{"formula": "trigonal La₂YSc₃O₉", "sg": "P3̄m1", "xc": "vdW-DF-C09", "electron effective mass m* [mₑ]": 0.66}
{"formula": "trigonal Ta₃Pb₃C₄Ge₂", "sg": "P3m1", "xc": "rev-vdW-DF2", "volume per atom [Å3/atom]": 19.2}
{"formula": "PtCo7Ge7Si", "sg": "Cm", "case": "-3% biaxial strain in the (010) plane", "xc": "RPBE", "theoretical Eg [eV]": 0.00}
{"formula": "tetragonal Ba₂HfZrO₆", "sg": "P4/mmm", "xc": "LDA", "volume per atom [Å3/atom]": 14.1}
{"formula": "trigonal HgZn₅O₆", "sg": "P3m1", "xc": "SevenNet-0 (machine-learned potential)", "remark": "without LO-TO splitting", "highest optical phonon frequency at Γ [cm⁻¹]": 532}
{"formula": "cubic Eu₃Pd₄Ge₄", "sg": "I4̄3m", "xc": "PBE+U", "maximum local spin moment [μB]": 6.740}
{"formula": "cubic CaF₂ (calcium fluoride)", "sg": "Fm3̄m", "experimental value": "electronic permittivity 2.02 (295 K, infrared reflectivity), refractive index 1.43 (typical value); CaF2 (Fm-3m): size of the birefringence 0.0025 (evaporated film, from columnar microstructure, optic axis normal to film)", "xc": "PBE+D3(BJ)", "mean high-frequency relative permittivity": 2.286, "direction-averaged n(0)": 1.512, "optical birefringence (extraordinary minus ordinary)": 0.000}
{"formula": "3R-molybdenum disulphide", "sg": "R3m", "case": "at a pressure of 1.5 GPa", "experimental value": "MoS2 (2H, P63/mmc) at ambient pressure: static permittivity 6.28 (single crystal, along c, 298 K, derived from single-oscillator fit, infrared reflectance)", "xc": "PBE+D3(BJ)", "ε(0)": 13.8}
{"formula": "tetragonal HfRuPtSi₂", "sg": "I4̄m2", "xc": "PET-OMat-S (machine-learned potential)", "bulk modulus [GPa]": 197}
{"formula": "orthorhombic ZrTa", "sg": "Cmmm", "xc": "EAM (force field)", "elastic Debye temperature θD [K]": 265.4}
{"formula": "monoclinic TaWAl₆", "sg": "C2/m", "xc": "PET-MAD-S 1.6 (machine-learned potential)", "G_VRH [GPa]": 100.5, "E_Hill [GPa]": 243.7}
{"formula": "orthorhombic Ba₂SrTi₃O₉", "sg": "Amm2", "case": "under biaxial strain of -2.4% in the (001) plane", "xc": "WC", "theoretical Eg [eV]": 1.96}
{"formula": "Cd2MgS3", "sg": "P3m1", "case": "+1.2% biaxial strain in the (0001) plane", "xc": "PBEsol", "volume per atom [Å3/atom]": 24.4}
{"formula": "delta1-molybdenum mononitride", "xc": "PBEsol", "density of states within about 0.2 eV of the Fermi energy [states/eV per atom]": 0.530, "average band velocity magnitude at EF [10⁵ m/s]": 6.425}
{"formula": "hexagonal Cs₂YAsSe", "sg": "P6̄m2", "case": "under biaxial strain of -1% in the (0001) plane", "xc": "LDA", "lattice strain perpendicular to the (0001) planes [%]": 0.634}
{"formula": "tetragonal HfGeO₄ (hafnium germanate)", "sg": "P4̄m2", "xc": "GW (G0W0 from LDA)", "theoretical Eg [eV]": 2.11}
{"formula": "orthorhombic Pb₄Hf₂V₂O₁₃", "sg": "Imm2", "xc": "PBE+U", "magnetization M [μB/atom]": 0.00}
{"formula": "CuPt-ordered Ga₀.₅Al₀.₅As", "sg": "R3m", "case": "under uniaxial strain of +1.5% in the [0001] direction", "xc": "PBEsol", "a-axis lattice constant [Å]": 4.011, "length of lattice vector c [Å]": 19.99, "density [g/cc]": 4.410, "avg. NN distance rNN [Å]": 2.466, "shortest As–neighbor distance in the first coordination shell [Å]": 2.462, "maximum first-shell bond length around arsenic [Å]": 2.486}
{"formula": "orthorhombic CrSn₂", "sg": "Fddd", "experimental value": "volume 19.60 Å³/atom (diffraction)", "xc": "PBE", "remark": "not the ground state", "volume per atom [Å3/atom]": 19.9}
{"formula": "SnGe3", "sg": "P3m1", "case": "-2.4% uniaxial strain along [0001]", "xc": "LDA", "elastic strain energy [meV atom⁻¹]": 5.677, "tension-positive uniaxial stress [GPa]": -2.982}
{"formula": "InGaAlAs3", "sg": "P3m1", "xc": "RPBE", "volume per atom [Å3/atom]": 26.3}
{"formula": "monoclinic CrGa₄", "sg": "C2/m", "case": "(001) biaxial strain, ε∥ = +2%, ε⊥ = 0", "xc": "PBE", "avg. NN distance rNN [Å]": 2.741, "shortest Cr–neighbor distance in the first coordination shell [Å]": 2.817, "maximum first-shell bond length around chromium [Å]": 2.967}
{"formula": "tetragonal ordered Ga₀.₇₅Al₀.₂₅", "sg": "I4/mmm", "case": "at a pressure of 4 GPa", "xc": "LDA", "density of states within about 0.2 eV of the Fermi energy [states/eV per atom]": 0.384, "average band velocity magnitude at EF [10⁵ m/s]": 14.79}
{"formula": "RbFeF4", "sg": "P4/mmm", "case": "+3% biaxial strain in the (001) plane, other dimensions held", "xc": "r2SCAN", "mean in-plane normal stress in the tension-positive convention [GPa]": 4.297}